Calculated properties

Compound  Space group  Case  Theory  Remark  Result  experiment
V4AgTe8  F-43m  (001) face, t_film = 5.4 Å  DFT-LDA  doubtful: it includes the strain energy of another functional's geometry  surface energy 0.54 J/m2  -
CeC3O6H3  R3m  neutral O vacancy (3-fold site), 26-atom cell  HSE  -  net spin moment of the cell 2 μB; largest spin moment on one atom 0.947 μB  -
YGe2NbO8  I-4m2  antimony substitutional on germanium (SbGe) (site 1 of 2), 1-in-6 replacement  WC  doubtful: it includes the strain energy of another functional's geometry  substitution energy 3.14 eV  -
ZrNi8Zn3  P3m1  -  GGA-PBEsol  -  density of states within about 0.4 eV of the Fermi level 1.000 states/eV per atom  -
Ba2AuZn3  Fmmm  copper substitutional on gold (CuAu), 1-in-4 replacement  HSE  doubtful: it relaxed to a cell whose proportions differ from the given one's by over 8%  substitution energy 1.31 eV  -
Sn2GeS6  C2/m  -  vdW-DF  -  calculated band gap 0.67 eV  -
PdAgZn2  Fm-3m  copper substitutional on palladium (CuPd), 1-in-8 replacement  r2SCAN+SOC  -  density of states within about 0.4 eV of the Fermi level 0.280 states/eV per atom  -
Ni6Ag2SnPb11  Pm  -  SOGGA  doubtful: it includes the strain energy of another functional's geometry  formation energy 0.09 eV/atom  -
BiAs3S6  P21/m  -  DFT-LDA  -  hole mass (harmonic mean over directions) 0.759 m_e  -
Ag4Hg2Sn2Se3S5  P1  -  B1WC  doubtful: it includes the strain energy of another functional's geometry  energy of mixing from Ag2HgSnSe4 and Ag2HgSnS4 in the Pmn21 structure 0.171 meV/atom  -
Mo4GaS8  F-43m  tungsten substitutional on molybdenum (WMo), x_W = 25%  HSE  -  net spin moment of the cell 1 μB; largest spin moment on one atom 0.219 μB  -
ZrSnS3Se  P1  indium substitutional on tin (InSn) (5-fold site), 1-in-4 replacement  r²SCAN  doubtful: it includes the strain energy of another functional's geometry  substitution energy 0.31 eV  -
RhCuAl2  Fm-3m  neutral missing rhodium atom (VRh), 32-atom cell, μi = μi(pure element)  TM  doubtful: it includes the strain energy of another functional's geometry  formation energy 2.30 eV  -
In5P4Sb  Imm2  -  HSE  -  calculated smallest direct gap 0.675 eV  -
strontium carbonate  P21/m  (010) face, t_film = 5.1 Å  HSE  -  ionization potential 7.44 eV  -
MgSc3Pd2  P4/mmm  (110) face, t_film = 7.1 Å  MACE-MPA-0 (machine-learned potential)  -  surface energy 1.04 J/m2  -
CaMnSb2  P4/nmm  (101) face, t_film = 7.9 Å  r²SCAN  not the ground state; doubtful  work function 3.94 eV  -
Sr3In11  C2/m  germanium substitutional on indium (GeIn) (10-fold site), 1-in-22 replacement  GGA-PBEsol  -  lattice constant a 12.23 Å; lattice constant b 14.07 Å; lattice constant c 4.846 Å; mean distance from the doped site to its 10 nearest neighbours 3.195 Å; change in volume per atom -0.898 %  -
iron(II) diphosphate  C2/m  (010) face, t_film = 8.0 Å  r²SCAN  -  magnetic moment 0.73 μB/atom  -
Ba2Au  I4/mmm  neutral missing gold atom (VAu), barium-rich, 27 atoms/cell  HSE  doubtful: it includes the strain energy of another functional's geometry  formation energy 0.26 eV  -
TiWPt2Al4  Pmm2  zinc substitutional on aluminum (ZnAl) (site 2 of 4), 1-in-16 replacement  r2SCAN+SOC  doubtful: it includes the strain energy of another functional's geometry  substitution energy 0.58 eV  -
Ag2P2O7  C2/m  neutral missing oxygen atom (VO) (site 3 of 3), 33-atom host supercell  r²SCAN  -  mean outward shift of the defect site's first shell of neighbours -0.426 Å; largest shift of a host atom 1.258 Å  -
InGa  Cmmm  -  r²SCAN  -  density of states within about 0.4 eV of the Fermi level 0.400 states/eV per atom; energy of mixing from In and Ga in the I4/mmm structure 39.39 meV/atom  -
HgO  P3221  -  vdW-DF3-opt2  -  calculated widest gap near the Fermi level 1.258 eV; calculated gap between filled and empty levels 1.258 eV  HgO (montroydite, Pnma): band gap 1.9 eV
Mo2Ge3  C2/m  (001) surface, 8.0 Å film  BEEF-vdW  -  density of states within about 0.2 eV of the Fermi level 0.819 states/eV per atom  -
Ti2ZnN MAX phase  -  lithium substitutional on zinc (LiZn), 1-in-8 replacement  r²SCAN  -  lattice constant a 2.998 Å; lattice constant c 13.44 Å; mean distance from the doped site to its 12 nearest neighbours 2.926 Å; change in volume per atom 0.538 %  -
BaCa4Te5  C2/m  (110) face, t_film = 8.6 Å  HSE12s  -  electron affinity 2.81 eV  -
Pd2Ag2Zn  I4/mmm  -  r2SCAN+SOC  -  calculated band gap 0.00 eV  -
Cs2PbSn2Te4  C2/m  (010) surface, 8.8 Å film  HSE03  -  calculated band gap 1.32 eV  -
Rb2InBiI6  R3  -  PBE0-1/3  -  calculated widest gap near the Fermi level 3.061 eV; calculated gap between filled and empty levels 3.061 eV  -
Pt2Cu  -  (0001)-oriented film, ~13 Å thick, outermost Pt replaced by Ni  PBEsol+SOC  -  magnetic moment 0.21 μB/atom  -
monoclinic digallium trisulfide  -  sodium substitutional on gallium (NaGa) (site 1 of 2), x_Na = 6.25%  SCAN0  -  calculated widest gap near the Fermi level 3.014 eV; calculated gap between filled and empty levels 3.014 eV  undoped Ga2S3 (monoclinic, Cc): band gap 3.05 eV (single crystal, 300 K, thermoreflectance)